Calculations on a neutral vacancy on the Sc sublattice (V_{Sc}) in Al1 N2 Sc1 in Pmmm (in-plane biaxial strain of +1.6%, (100) orientation (pseudocubic {110}), 64-atom simulation cell) with GGA-PBEsol yield a calculated largest eigenvalue gap in the neighborhood of the Fermi level of 0.990 eV and a calculated energy separation between the highest filled and lowest empty states of 0.000 eV.
Calculations on substitutional Pd on the Cu site (Pd_{Cu}) (site 2 of 2) in Cu4 Ga3 In1 O8 in P2/m (doped with 12.5% palladium) with HSE yield a calculated largest eigenvalue gap in the neighborhood of the Fermi level of 1.140 eV, a calculated energy separation between the highest filled and lowest empty states of 1.140 eV, a net μ_spin per cell of 1 μ_B and a largest on-site spin moment of 0.430 μ_B.
With r2SCANh, we obtain for substitutional Ga on the In site (Ga_{In}) in indium antimonide in P3m1 (substitution level 1/18) a calculated largest eigenvalue gap in the neighborhood of the Fermi level of 0.330 eV and a calculated energy separation between the highest filled and lowest empty states of 0.330 eV. Experiment gives undoped InSb (cubic, F-43m) a band gap of 0.18 eV (300 K).
With HSE, we obtain for BeO in P42/mnm a calculated largest eigenvalue gap in the neighborhood of the Fermi level of 9.096 eV and a calculated energy separation between the highest filled and lowest empty states of 9.096 eV. Experiment gives BeO (wurtzite, P63mc) a band gap of 10.6 eV.
Calculations on substitutional N on the O site (N_{O}) (site 1 of 8) in Hf1 O8 Ti3 in Cm (substitution level 1/24) with DFT-LDA yield a calculated largest eigenvalue gap in the neighborhood of the Fermi level of 2.073 eV and a calculated energy separation between the highest filled and lowest empty states of 0.197 eV.
With RPBE, we obtain for a neutral vacancy on the O sublattice (V_{O}) (site 1 of 3) in aluminum oxide in R3m (35-site supercell) a calculated largest eigenvalue gap in the neighborhood of the Fermi level of 3.510 eV and a calculated energy separation between the highest filled and lowest empty states of 3.510 eV. In the lab, undoped Al2O3 (phase not stated) shows a band gap of 8.86 eV (perpendicular).
With GGA-PBEsol, we obtain for β-silicon nitride a calculated largest eigenvalue gap in the neighborhood of the Fermi level of 4.145 eV and a calculated energy separation between the highest filled and lowest empty states of 4.145 eV. When Si3N4 (amorphous) is measured, the band gap is 5.0 eV (298 K).
Calculations on As1 Ga6 P5 in P3m1 with HSE yield a calculated largest eigenvalue gap in the neighborhood of the Fermi level of 1.878 eV and a calculated energy separation between the highest filled and lowest empty states of 1.878 eV.
Calculations on a neutral Mg antisite on the Se site (Mg_{Se}) in kieserite-type MgH2SeO5 (36-site supercell) with HSE06@PBE (remark: doubtful) yield a calculated largest eigenvalue gap in the neighborhood of the Fermi level of 2.976 eV.
Calculations on substitutional P on the S site (P_{S}) in Li1 S2 Sc1 in R-3m (substitution level 1/26) with r²SCAN yield a calculated largest eigenvalue gap in the neighborhood of the Fermi level of 1.134 eV and a calculated energy separation between the highest filled and lowest empty states of 0.430 eV.
With PW91, we obtain for substitutional N on the C site (N_{C}) in zinc-blende silicon carbide (substitution level 1/16) a calculated largest eigenvalue gap in the neighborhood of the Fermi level of 1.220 eV and a calculated energy separation between the highest filled and lowest empty states of 0.000 eV. When undoped SiC (cubic 3C zincblende, F-43m) is measured, the band gap is 2.4 eV.
With HSE06@PBE, we obtain for a neutral Al-on-La antisite in LaYAl2O6 in R32 (40-atom cell) a calculated largest eigenvalue gap in the neighborhood of the Fermi level of 6.202 eV and a calculated energy separation between the highest filled and lowest empty states of 6.202 eV.
Calculations on 2H-tungsten disulfide in P6_3/mmc with DFT-LDA yield a calculated largest eigenvalue gap in the neighborhood of the Fermi level of 0.941 eV and a calculated energy separation between the highest filled and lowest empty states of 0.941 eV. Measurements on WS2 (P63/mmc) find a band gap of 1.35 eV (indirect).
With GGA-PBE, we obtain for In1 O4 Sc1 Zn1 in R3m a calculated largest eigenvalue gap in the neighborhood of the Fermi level of 1.725 eV and a calculated energy separation between the highest filled and lowest empty states of 1.725 eV.
Calculations on substitutional Mo on the W site (Mo_{W}) (site 4 of 4) in S7 Te1 W4 in P3m1 (substitution level 1/12) with PBE0@PBE yield a calculated largest eigenvalue gap in the neighborhood of the Fermi level of 1.510 eV and a calculated energy separation between the highest filled and lowest empty states of 1.510 eV.
Calculations on a neutral Al interstitial in In2GaAl3N6 in Cm (36-atom cell) with GGA-PBE yield a calculated largest eigenvalue gap in the neighborhood of the Fermi level of 1.347 eV and a calculated energy separation between the highest filled and lowest empty states of 0.000 eV.
With r²SCAN, we obtain for pyrite-type magnesium ditelluride in Pa-3 a calculated largest eigenvalue gap in the neighborhood of the Fermi level of 1.343 eV and a calculated energy separation between the highest filled and lowest empty states of 1.343 eV.
Calculations on Ag4 Na4 S1 Se1 Te2 in I4mm with AM05 yield a calculated largest eigenvalue gap in the neighborhood of the Fermi level of 0.247 eV and a calculated energy separation between the highest filled and lowest empty states of 0.247 eV.
Calculations on substitutional Sb on the S site (Sb_{S}) in B2 S2 Te1 in I4_1md (substitution level 1/12) with PBE+D3(BJ) yield a calculated largest eigenvalue gap in the neighborhood of the Fermi level of 0.788 eV and a calculated energy separation between the highest filled and lowest empty states of 0.000 eV.
Calculations on N3 Sc2 Y1 in C2/m with r2SCAN+rVV10 yield a calculated largest eigenvalue gap in the neighborhood of the Fermi level of 0.438 eV and a calculated energy separation between the highest filled and lowest empty states of 0.438 eV.
Calculations on O substituting for F (3-fold site) in SrF2 in Pnma (1 in 16) with PBE0@PBE (remark: doubtful) yield a calculated largest eigenvalue gap in the neighborhood of the Fermi level of 4.478 eV.
With r²SCAN, we obtain for a neutral Li vacancy in KLiMnO2 in C2/m (30-atom cell) a calculated largest eigenvalue gap in the neighborhood of the Fermi level of 1.107 eV and a calculated energy separation between the highest filled and lowest empty states of 0.000 eV.
With DFT-LDA, we obtain for a neutral vacancy on the O sublattice (V_{O}) (site 4 of 5) in Ge1 In2 O7 Si1 in Cm (33-site supercell) a calculated largest eigenvalue gap in the neighborhood of the Fermi level of 1.422 eV and a calculated energy separation between the highest filled and lowest empty states of 1.422 eV.
Calculations on Ba substituting for Cs in Cs2Hg3S4 in Ibam (25% Ba) with AM05 yield a calculated largest eigenvalue gap in the neighborhood of the Fermi level of 1.444 eV and a calculated energy separation between the highest filled and lowest empty states of 0.000 eV. Experimentally, undoped Cs2Hg3S4 (Ibam) has a band gap of 2.81 eV (direct).
Calculations on substitutional In on the Cd site (In_{Cd}) in Cd1 Mg1 O4 Zn2 in Pmm2 (-3% (100) epitaxial strain ({100} in tetragonal indexing), dopant fraction 1/4) with DFT-LDA yield a calculated largest eigenvalue gap in the neighborhood of the Fermi level of 0.729 eV and a calculated energy separation between the highest filled and lowest empty states of 0.000 eV.
Calculations on a neutral O interstitial in SnSb2Te4 in R-3m (28-atom cell) with HSE06@PBE yield a calculated largest eigenvalue gap in the neighborhood of the Fermi level of 0.512 eV and a calculated energy separation between the highest filled and lowest empty states of 0.512 eV.
With HSE, we obtain for Ge1 Pt2 Si1 Ti2 in P-4m2 (with -0.75% equibiaxial strain applied parallel to (001)) a calculated largest eigenvalue gap in the neighborhood of the Fermi level of 1.624 eV and a calculated energy separation between the highest filled and lowest empty states of 1.624 eV.
With HSE, we obtain for H1 Li4 P1 in C2/c a calculated largest eigenvalue gap in the neighborhood of the Fermi level of 1.800 eV and a calculated energy separation between the highest filled and lowest empty states of 1.800 eV.
Calculations on substitutional La on the Ba site (La_{Ba}) in cubic barium stannate (substitution level 1/8) with revPBE yield a calculated largest eigenvalue gap in the neighborhood of the Fermi level of 0.687 eV and a calculated energy separation between the highest filled and lowest empty states of 0.000 eV. Measurements on undoped BaSnO3 (Pm-3m) find a band gap of 3.0 eV.
Calculations on Ta substituting for Mo in a sheet of MoS2 (1 in 12) with HSE yield a calculated largest eigenvalue gap in the neighborhood of the Fermi level of 1.460 eV, a calculated energy separation between the highest filled and lowest empty states of 0.341 eV, a net μ_spin per cell of 1 μ_B and a largest on-site spin moment of 0.106 μ_B.
With PBE0@PBE, we obtain for Ge substituting for As in RbKAs2F12 in P-1 (1 in 4) a calculated largest eigenvalue gap in the neighborhood of the Fermi level of 6.848 eV, a calculated energy separation between the highest filled and lowest empty states of 1.560 eV, a net μ_spin per cell of 0.988 μ_B and a largest on-site spin moment of 0.116 μ_B.
With r2SCAN+rVV10, we obtain for neutral Li in an interstitial position (Li_{i}) in Hf1 S4 Sn1 in P-3m1 (24-site supercell) a calculated largest eigenvalue gap in the neighborhood of the Fermi level of 1.182 eV and a calculated energy separation between the highest filled and lowest empty states of 0.000 eV.